Calculated properties

Crystal; Symmetry; System; Theory; Remark; Result; measured
FeBiSc2O6; Cm, No. 8; (001) biaxial strain, ε_∥ = +2%, ε_⊥ = 0; PBE+U; -; largest spin moment on one atom 3.768 μB; -
Li2MnF5; C2/c; +2% uniaxial strain along [010]; GGA-PBEsol; not the ground state; "largest spin moment on one atom 3.153 μB; energy relative to the unstrained cell 0.990 meV/atom; uniaxial stress, positive in tension 1.544 GPa"; -
CoNi11O16; P-4m2; -; r²SCAN; -; largest spin moment on one atom 2.870 μB; -
Zn2V3FeO8; C2/m; -; PBE+U; -; largest spin moment on one atom 4.280 μB; -
Mn2P2O7; P21/c; -1.6% biaxial strain in the (001) plane; HSE; not the ground state; largest spin moment on one atom 4.600 μB; -
CoMo2; Fm-3m, No. 225; -; DFT-LDA; "not the ground state; doubtful"; largest spin moment on one atom 0.239 μB; -
Cu2Ni2N; P4/mmm, No. 123; -; HSE; -; largest spin moment on one atom 0.935 μB; -
zinc chromite; Fd-3m, No. 227; under biaxial strain of +1.2% in the (001) plane; LDA+U; not the ground state; largest spin moment on one atom 2.936 μB; -
Cr2Cl5; C2/c, No. 15; -; WC; -; largest spin moment on one atom 3.263 μB; -
MnZn7Ge4O16; P-1; -; r²SCAN; -; largest spin moment on one atom 4.550 μB; -
La2NiO4; Fmmm; -; WC; -; largest spin moment on one atom 1.213 μB; La2NiO4 (P42/ncm): ordered moment = 1.7 μB (for Ni, roughly)
Na2MnFeF7; Imma; -; PBE+U; -; largest spin moment on one atom 4.640 μB; -
InCoNa2F7; Ima2, No. 46; -; r²SCAN; -; largest spin moment on one atom 2.770 μB; -
CoCs3Br5; I4/mcm, No. 140; under biaxial strain of +2% in the (001) plane; rSCAN; -; largest spin moment on one atom 2.460 μB; -
MnBa3O4F; C2/c, No. 15; -; r²SCAN; -; largest spin moment on one atom 3.540 μB; -
Co2Si5P7; P21, No. 4; -; GGA-PBE; -; largest spin moment on one atom 0.000 μB; -
MnSe; F-43m; spins alternating (111) planes; AM05; -; largest spin moment on one atom 4.014 μB; -
Cr2CoO5; P21, No. 4; -; PBE+U; -; largest spin moment on one atom 2.950 μB; -
silver chromite; C2/m, No. 12; under biaxial strain of +1.5% in the (010) plane; r²SCAN; -; largest spin moment on one atom 2.668 μB; -
Ni4SnAs10; R3m; -; GGA-PBE; -; largest spin moment on one atom 0.000 μB; -
TiFeBiPbO6; Imm2, No. 44; under biaxial strain of -1.5% in the (100) plane; LAK; -; largest spin moment on one atom 4.059 μB; -
GeCrTe3; -; sheet, biaxially strained in plane by +0.8%; GGA-PBEsol; -; "largest spin moment on one atom 3.000 μB; energy relative to the unstrained cell 1.118 meV/atom; mean in-plane stress, positive in tension 0.598 N/m"; -
chromium silicon telluride; -; sheet; DFT-LDA; -; largest spin moment on one atom 3.434 μB; -
CrZn2As2O9; P1, No. 1; -; PBE+U; -; largest spin moment on one atom 2.200 μB; -